DFT results

- Cs2MoF5 in P4/mmm, +1.5% biaxial strain in the (001) plane: DFT-r2SCAN (remark: not the ground state) theoretical bandgap 2.0 eV
- ZnTaZr in #74, lattice parameters set to ZrTaAl values: DFT-r2SCAN average DOS within approximately ±0.2 eV of the Fermi level 0.980 states/eV per atom, direction-averaged Drude plasma frequency 2.979 eV, (ρλ)_avg over directions 17.45 10⁻¹⁶ Ω m²
- MoTa2VC3 in R3m: DFT-PBEsol (remark: without LO-TO splitting) highest phonon wavenumber at q = 0 (without LO–TO splitting) 712 cm⁻¹
- InTl$_{3}$K$_{2}$Br$_{6}$ in #5, biaxial ε$_{∥}$ = +1%, (001) plane: AM05 theoretical E$_{g}$ (direct) 2.634 eV
- Ca2ZnNAs in P21/m: DFT-PBEsol softest optical mode frequency at q = 0 (negative if unstable) 67.44 cm⁻¹
- CrMnB$_{2}$ in #38, lattice parameters set to WCrB$_{2}$ values: DFT-HSE06 (remark: doubtful: the cells may be in different spin or electronic states, so their differences needn't come from the stated change) softest optical mode frequency at q = 0 (negative if unstable) 215.0 cm⁻¹
- Sc$_{2}$CH$_{2}$ in #164: AM05 (remark: without LO-TO splitting) highest phonon wavenumber at q = 0 (without LO–TO splitting) 1132 cm⁻¹
- MoTaAs$_{2}$ in #44, biaxial ε$_{∥}$ = +2%, (100) plane: AM05 average DOS within approximately ±0.2 eV of the Fermi level 0.397 states/eV per atom, mean Fermi speed 4.301 10⁵ m/s
- Cu$_{2}$LaMg in #194: MS-B86bl theoretical bandgap 0.0 eV
- GaSc$_{3}$O in #47: DFT-HSE06 (remark: doubtful: it includes the strain energy of another functional's geometry) enthalpy of formation -1.5 eV atom⁻¹
- GaIn$_{3}$SbAs$_{3}$ in #160: DFT-HSE06 theoretical E$_{g}$ (direct) 0.297 eV, hole effective mass (harmonic mean over directions) 0.060 m₀
- GaInB$_{2}$N$_{4}$ in #121: DFT-PBEsol softest optical mode frequency at q = 0 (negative if unstable) 204.8 cm⁻¹, one-third of the trace of the high-frequency dielectric tensor 6.325, average lattice thermal conductivity at 300 K 36.33 W m-1 K-1, in-plane (⊥ c) lattice thermal conductivity at 300 K 36.16 W m-1 K-1, lattice thermal conductivity in the c direction at 300 K 36.66 W m-1 K-1, κ$_{l}$,avg (300 K, no isotope scattering) 37.02 W m-1 K-1
- GaAuSe$_{2}$ in #84, biaxial ε$_{∥}$ = -1%, (110) plane: DFT-r2SCAN softest optical mode frequency at q = 0 (negative if unstable) 43.70 cm⁻¹
- Ga$_{2}$Si$_{2}$O$_{7}$ in #12: mBJ (remark: doubtful) hole effective mass (harmonic mean over directions) 2.019 m₀
- Hf2AgNi3Al2 in P-4m2: PET-OMat-S (machine-learned potential) V/N 15 Å³/atom
- CaYCo2Ge2 in P-3m1, No. 164: PET-OMat-S (machine-learned potential) (remark: doubtful: it relaxed to a cell whose proportions differ from the given one's by over 8%) C$_{44}$ 34.91 GPa, VRH Poisson's ratio 0.332, longitudinal sound speed in the polycrystalline material 4.662 km/s, shear sound speed (polycrystalline) 2.339 km/s, Debye characteristic temperature from elastic data 291.1 K
- β-V$_{2}$O$_{5}$, +1.2% uniaxial deformation along [100]: HSEsol theoretical bandgap 2.9 eV; vs lab value: unstrained V2O5 (Pmmn): optical gap = 2.31 eV (powder, diffuse reflectance)
- Mg4ZnS2TeSe2 in Cm: DFT-r2SCAN theoretical bandgap 2.3 eV
- LiKSO$_{4}$ in #216: SevenNet-0 (machine-learned potential) softest optical mode frequency at q = 0 (negative if unstable) -116.1 cm⁻¹
- KNaS in P63/mmc: DFT-PBEsol one-third of the trace of the high-frequency dielectric tensor 3.736, long-wavelength index of refraction (isotropic average) 1.933, double refraction (n$_{e}$ − n$_{o}$) 0.057
- Cd$_{2}$CaCs$_{2}$Se$_{4}$ in #12, biaxial ε$_{∥}$ = -2%, (010) plane: DFT (LDA) theoretical E$_{g}$ (direct) 1.244 eV
- RuLaBa$_{2}$O$_{6}$ in #2, at 4 gigapascals: DFT-HSE06 (remark: not the ground state) unit cell dimension a 5.944 Å, cell length b 5.945 Å, c lattice constant 5.981 Å, ρ$_{calc}$ 6.719 g/cm^3, nearest-neighbor distance averaged over all atoms 2.129 Å, shortest O–neighbor distance in the first coordination shell 1.936 Å
- BiTlO$_{4}$ in #65: DFT-r2SCAN (remark: doubtful: the cells may differ in a second way, such as a distortion that only some of them made, so their differences needn't come from the stated change) enthalpy of formation -0.8 eV atom⁻¹
- chalcopyrite BeSiN$_{2}$: DFT-r2SCAN theoretical E$_{g}$ (direct) 4.214 eV
- SrCaAu2Ga2 in P-3m1, +1.5% uniaxial strain along [1-100], other dimensions held: DFT-PBEsol theoretical bandgap 0.0 eV
- AgYPbS$_{2}$Se in #63: r2SCAN+rVV10+SOC electron effective mass m* 0.50 m₀
- Al$_{3}$In$_{3}$N$_{2}$Sb$_{4}$ in #156: DFT-HSE06 theoretical bandgap 0.0 eV
- CrV$_{2}$S$_{6}$ in #162: rVV10 total magnetic moment per atom 0.1 μB/atom
- Sn3Si2Ge in Imm2: DFT-HSE06 (remark: without LO-TO splitting) highest phonon wavenumber at q = 0 (without LO–TO splitting) 391 cm⁻¹
- SrSiF6 in R-3, on the lattice of CaSiF6: DFT-PBEsol (remark: without LO-TO splitting) highest phonon wavenumber at q = 0 (without LO–TO splitting) 696 cm⁻¹
- NbTaCN in #25: HSE12 theoretical bandgap 0.0 eV
- SrSc2In3 in P4/mmm, on the lattice of CaSc2In3: r2SCAN+SOC average DOS within approximately ±0.2 eV of the Fermi level 0.627 states/eV per atom